First-principles data

Calculations on ordered Ga0.75Al0.25N [P3m1] with GFN1-xTB (tight binding) (remark: without LO-TO splitting) yield a top zone-centre optical mode of 521 cm⁻¹. Calculations on In3AlGaN2P3 [Cm] with GGA-PBE yield a mass density of 4.814 g/cm3, an average nearest-neighbor distance of 2.181 angstrom, a lattice constant a of 19.83 angstrom, a length of lattice vector b of 3.805 angstrom, a c-axis length of 5.328 angstrom and a conventional-cell β of 105.2 °. With GGA-PBEsol, we obtain for Al3V2As3 [R32] a D(E) averaged from about 0.2 eV below to about 0.2 eV above E_F of 0.548 states/eV per atom, an electron spin polarization in an energy window around E_F of -39.54 % and a largest single-site spin moment (m_max) of 1.061 μB. With SevenNet-l3i5 (machine-learned potential), we obtain for Ni4Cd3Si3 [Pm] (biaxially strained by +2.4% in the (100) plane) a volume of 15.4 Å^3/atom. With PBE+rVV10L, we obtain for ordered W0.5Mo0.5S2 [P-6m2] a formation energy per atom of -0.93 eV/atom. With GFN1-xTB (tight binding), we obtain for a sheet of PtSe2 (biaxially strained in plane by +1.5%) a strain energy E_s of 3.953 meV/atom and an avg. in-plane σ_2D (tension > 0) of 1.029 N/m. Calculations on Li4MnCo3O8 [R-3m] (ε_biax = -3% in the (0001) plane, all other strains zero) with GGA-PBE yield a net spin moment of 0.12 μB/atom. Experiment gives AsF5 (P63/mmc) at ambient pressure a volume of 15.42 Å³/atom (diffraction). Calculations on AsF5 [I4/m] (at 0.5 GPa) with DFT-LDA (remark: doubtful: it relaxed to a cell whose proportions differ from the given one's by over 8%) yield a volume of 11.1 Å^3/atom. Calculations on T′-Nd2CuO4 (under +3.6% shear between [100] and [001]) with GGA-PBE yield an average nearest-neighbor distance of 2.169 angstrom, a distance from oxygen to the closest atom in its first coordination shell of 1.976 angstrom and a longest O bond length in the first coordination shell of 2.346 angstrom. Calculations on SnReS4 [Imma] with HSE06 hybrid DFT yield a calculated band gap of 0.00 eV. In the lab, BeTe (F-43m) shows a smallest direct gap of 4.2 eV. With GGA-PBEsol, we obtain for wurtzite BeTe [P63mc] a calculated lowest direct band-gap energy E_dir of 2.738 eV. With GGA-PBEsol, we obtain for CaPb2Bi2 [P-3m1] a volume of 34.7 Å^3/atom. Calculations on GaInAsN [Pmm2] with PET-OMat-S (machine-learned potential) yield a G_VRH of 30.96 GPa and an aggregate Young's modulus Y (VRH) of 82.28 GPa. Calculations on InGaAlP3 [P3m1] with PET-OMat-S (machine-learned potential) yield a volume of 22.6 Å^3/atom. Calculations on AuCu3-type Pd3Mg with r2SCAN meta-GGA (remark: without LO-TO splitting) yield a top zone-centre optical mode of 253 cm⁻¹. Calculations on ordered Si0.5Ge0.5 [Imm2] (ε_biax = +1% in the (010) plane, all other strains zero) with GFN1-xTB (tight binding) yield a strain energy E_s of 2.505 meV/atom and an average in-plane normal stress (+ tensile, − compressive) of 1.688 GPa. Calculations on HfZr2SnO8 [C222] with HSE06 hybrid DFT yield a calculated band gap of 5.77 eV. With GGA-PBEsol, we obtain for ordered LiTa0.5Nb0.5O3 [R3] a volume of 10.5 Å^3/atom. With HSE06@PBE, we obtain for a sheet of WSe2 a calculated band gap of 2.14 eV. With GGA-PBE, we obtain for GaAl5As6 [Pmm2] a volume of 23.6 Å^3/atom. With GLLB-SC, we obtain for Na2SrSnO4 [P-6m2] (-1.6% axial strain in the [0001] direction) a hole eff. mass (directional harmonic avg.) of 3.014 m_0. Calculations on Cd7S6Se [R3m] (biaxially strained by -1% in the (0001) plane) with GGA-PBE yield an average electron effective mass of 0.11 m_0. With GGA-PBEsol, we obtain for ordered PbS0.4Te0.6 [I4/mmm] (remark: doubtful: the gap is so narrow that the bands may be inverted) a hole eff. mass (directional harmonic avg.) of 0.121 m_0. Calculations on VHI [P63/mmc] (pressure: 2 GPa) with DFT-LDA yield a D(E) averaged from about 0.2 eV below to about 0.2 eV above E_F of 1.173 states/eV per atom, an electron spin polarization in an energy window around E_F of 100 % and a largest single-site spin moment (m_max) of 2.524 μB. With vdW-DF-C09, we obtain for Ti3HfCN3 [Amm2] (biaxially strained by +2.25% in the (100) plane) a D(E) averaged from about 0.2 eV below to about 0.2 eV above E_F of 0.361 states/eV per atom, a strain energy E_s of 17.80 meV/atom and an average in-plane normal stress (+ tensile, − compressive) of 12.08 GPa. With MACE-MPA-0 (machine-learned potential), we obtain for Ru2Ga [P63/mmc] (remark: without LO-TO splitting) a top zone-centre optical mode of 235 cm⁻¹. Experiment gives Ni (Fm-3m) a C12 of 147 GPa (fcc, single crystal), a C44 of 118 GPa (fcc, single crystal) and an ordered moment of 0.6 μB (fcc, for Ni, 0 K, neutron diffraction). With GGA-PBEsol, we obtain for Ni [Fm-3m] a c12 of 185.8 GPa, a c44 of 153.0 GPa and a largest single-site spin moment (m_max) of 0.708 μB. Calculations on LaPbAlTiO6 [P4/nmm] with r2SCAN meta-GGA yield a calculated band gap of 1.94 eV. Calculations on CuFeC2O6 [R-3] with GGA-PBE yield a net spin moment of 0.50 μB/atom. Calculations on ordered PbS0.4Se0.4Te0.2 [I4mm] with GGA-PBEsol yield a hole eff. mass (directional harmonic avg.) of 0.201 m_0. Calculations on L12 MnNi3 (biaxially strained by -0.5% in the (111) plane) with GGA-PBE (remark: doubtful: it includes the strain energy of another functional's geometry) yield a strain energy E_s of 6.155 meV/atom. With optB88-vdW, we obtain for MoHfP2 [P-3m1] a D(E) averaged from about 0.2 eV below to about 0.2 eV above E_F of 0.441 states/eV per atom.